{"compound": "VPt", "space_group": "P4/mmm", "method": "r2SCAN+SOC", "formation energy [eV/atom]": -0.61}
{"compound": "SrAuSn2Si", "space_group": "I4mm", "method": "rev-vdW-DF2", "bulk modulus [GPa]": 58}
{"compound": "InAs", "space_group": "P63/mmc", "method": "MS1", "density of states within about 0.4 eV of the Fermi level [states/eV per atom]": 0.413}
{"compound": "Ba3Tl2O5Se", "space_group": "P4/mmm", "method": "r²SCAN", "formation energy [eV/atom]": -1.85}
{"compound": "Sb3AlN3As", "space_group": "Pm", "method": "r²SCAN", "remark": "without LO-TO splitting", "highest zone-center phonon [cm-1]": 732}
{"compound": "intermetallic BaMgAu2Ga2", "space_group": "P-3m1", "method": "r²SCAN", "resistivity from phonons at 300 K (in the basal plane) [μΩ cm]": 13.70, "electron-phonon coupling constant λ": 0.475, "electrons' mean free path at 300 K [nm]": 8.079}
{"compound": "indium aluminum antimonide In2AlSb3", "space_group": "P3m1", "method": "r²SCAN", "density [g/cm³]": 5.179, "mean distance to the nearest neighbour [Å]": 2.752, "lattice constant a [Å]": 4.547, "lattice constant c [Å]": 11.14, "mean distance from the Sb site to its 4 nearest neighbours [Å]": 2.785}
{"compound": "Ga2AlBSb4", "space_group": "P3m1", "system": "(0001) plane strained biaxially by -2%", "method": "GGA-PBEsol", "volume [Å³/atom]": 25.1}
{"compound": "Au2AgAl", "space_group": "P4/mmm", "method": "r2SCAN+D3(BJ)", "formation energy [eV/atom]": -0.25}
{"compound": "Ba4Se3SI4", "space_group": "C2", "method": "GGA-PBEsol", "hole mass (harmonic mean over directions) [m_e]": 0.995, "shear modulus (Hill average) [GPa]": 9.14, "Young's modulus (Hill average) [GPa]": 24.07, "highest zone-centre vibration of the computed cell [cm⁻¹]": 381.5, "energy of mixing from BaSI and BaSeI in the C2/m structure [meV/atom]": 4.669, "Poisson's ratio (Hill average)": 0.317}
{"compound": "intermetallic TiIrCdAl", "space_group": "F-43m", "method": "GGA-PBEsol", "lowest optical phonon at the zone centre (negative if imaginary) [cm⁻¹]": 102.8}
{"compound": "V3PtS3Se5", "space_group": "P3m1", "system": "at the lattice parameters of Sn3PtS3Se5", "method": "HSE06", "calculated band gap [eV]": 0.00}
{"compound": "ordered Ge1.5Si1.5C", "space_group": "Cm", "method": "HSE06", "calculated band gap [eV]": 0.00}
{"compound": "ordered WTe1.25Se0.75", "space_group": "Cm", "method": "r2SCAN+rVV10", "density [g/cm³]": 9.319, "mean distance to the nearest neighbour [Å]": 2.611, "lattice constant a [Å]": 28.49, "lattice constant b [Å]": 3.446, "lattice constant c [Å]": 5.952, "β of the conventional cell [°]": 100.9}
{"compound": "Ga2AlAsP4", "space_group": "Amm2", "method": "r²SCAN", "formation energy [eV/atom]": -0.25}
{"compound": "intermetallic HfAg5", "space_group": "P4/mmm", "system": "(001) plane strained biaxially by -1%", "method": "HSEsol", "density of states within about 0.2 eV of the Fermi level [states/eV per atom]": 0.430, "energy relative to the unstrained cell [meV/atom]": 0.975, "mean in-plane stress, positive in tension [GPa]": -1.130}
{"compound": "CuAl2-type Ta2Ni", "system": "(001) plane strained biaxially by +3%", "method": "r²SCAN", "strain normal to the (001) plane [%]": -2.059}
{"compound": "HBr phase III", "system": "at p = 0.5 GPa", "method": "vdW-DF-cx", "volume [Å³/atom]": 20.2, "experiment": "HBr (Cmc21) at ambient pressure: volume 23.36 Å³/atom (diffraction)"}
{"compound": "titanium oxide Ti2O", "space_group": "Pnnm", "method": "r²SCAN", "density of states within about 0.2 eV of the Fermi level [states/eV per atom]": 0.341, "Drude plasma energy (mean over directions) [eV]": 2.821, "resistivity times mean free path, ρλ (mean over directions) [10⁻¹⁶ Ω m²]": 22.61}
{"compound": "iridium silicide Ir2Si", "space_group": "I4/mmm", "system": "at the lattice parameters of Pt2Si", "method": "HSE06", "density of states within about 0.2 eV of the Fermi level [states/eV per atom]": 0.579, "mean Fermi velocity [10⁵ m/s]": 8.445}
{"compound": "IrPSe", "space_group": "P213", "method": "mBJ", "calculated smallest direct gap [eV]": 2.434}
{"compound": "intermetallic MgRhCu2", "space_group": "P4/mmm", "method": "WC", "volume [Å³/atom]": 13.1}
{"compound": "ordered MgPbS0.5Se1.5", "space_group": "P3m1", "method": "r²SCAN", "formation energy [eV/atom]": -0.97}
{"compound": "copper tantalum germanide CuTaGe", "space_group": "I4/mmm", "method": "PET-OMat-S (machine-learned potential)", "shear modulus (Hill average) [GPa]": 78.16, "Young's modulus (Hill average) [GPa]": 203.4, "elastic constant C11 [GPa]": 271.3, "elastic constant C12 [GPa]": 128.7, "elastic constant C13 [GPa]": 120.2, "elastic constant C33 [GPa]": 256.2}
{"compound": "yttrium bismuth oxide Y6BiO12", "space_group": "R-3", "system": "uniaxial strain ε = -0.8% along [0001]", "method": "r2SCAN+SOC", "calculated band gap [eV]": 0.00}
{"compound": "Pb4SnS3Se2", "space_group": "Imm2", "method": "revPBE0", "volume [Å³/atom]": 28.1}
{"compound": "intermetallic W2Ta", "space_group": "Cmcm", "method": "TASK", "calculated band gap [eV]": 0.00}
{"compound": "ordered LiMg0.5Cd0.5", "space_group": "Fm-3m", "system": "at the lattice parameters of Li2MgIn", "method": "LDA", "calculated band gap [eV]": 0.00}
{"compound": "aluminum bismuth oxide AlBiO3", "space_group": "C2/m", "method": "HSE06", "calculated band gap [eV]": 3.75}
{"compound": "ordered Ba0.5Sr0.5CuZn", "space_group": "P-3m1", "method": "GGA-PBEsol", "bulk modulus [GPa]": 42}
{"compound": "intermetallic RuRhPtAl3", "space_group": "Amm2", "method": "HSE12", "volume [Å³/atom]": 13.3}
{"compound": "montroydite (HgO)", "system": "+2% (001) biaxial strain, out-of-plane dimension fixed", "method": "r2SCAN+D3(BJ)", "mean in-plane stress, positive in tension [GPa]": 2.339}